Simulation summary

Br6CsHgLa (P312), under 1 GPa by DFT-r2SCAN => volume 39 Å³ per atom
Ag2B (Immm) by DFT-HSE06 => volume 15 Å³ per atom
Ti3Pt (Pm-3n), at 3 GPa by MEAM (force field) => volume 16 Å³ per atom; vs measured: Ti3Pt (Pm-3n) at ambient pressure: volume = 15.91 Å³/atom (diffraction)
Bi2In4PSb (I-4) by DFT-PBEsol => volume 33 Å³ per atom